Calculated properties

[DFT (r2SCAN)] NaSi in C2/c: modulus of rigidity = 11 GPa, Young's modulus = 28 GPa
[DFT (r2SCAN)] tetragonal FeCo5Ga2 in P4/mmm: modulus of rigidity = 97 GPa, Young's modulus = 248 GPa
[r²SCAN+U] monoclinic LiNi3O4 in C2/m: modulus of rigidity = 96 GPa, Young's modulus = 244 GPa
[DFT (r2SCAN)] monoclinic RaBa3N2F2 in Cm: modulus of rigidity = 23 GPa, Young's modulus = 59 GPa
[r²SCAN+U] KFe4Si3O12 in P1: modulus of rigidity = 30 GPa, Young's modulus = 77 GPa
[DFT (r2SCAN)] cubic Ca3PN in Pm-3m: modulus of rigidity = 58 GPa, Young's modulus = 136 GPa
[DFT (r2SCAN)] cubic ThIrBi in F-43m: modulus of rigidity = 47 GPa, Young's modulus = 125 GPa
[r²SCAN+rVV10] orthorhombic BaGeSe3 in Cmce: modulus of rigidity = 19 GPa, Young's modulus = 47 GPa
[DFT (r2SCAN)] Al2TeSe2 in I41md: modulus of rigidity = 19 GPa, Young's modulus = 46 GPa
[DFT (r2SCAN)] Ti2CN in P4/mmm: modulus of rigidity = 214 GPa, Young's modulus = 513 GPa [expt.: Ti2CN (alloy, Fm-3m): Young's modulus = 430 GPa (sound velocity)]
[r²SCAN+rVV10] CsLiLa2S4 in Cmcm: modulus of rigidity = 24 GPa, Young's modulus = 61 GPa
[r²SCAN+rVV10] rhombohedral CdIn4Sb4S in R3m: modulus of rigidity = 21 GPa, Young's modulus = 55 GPa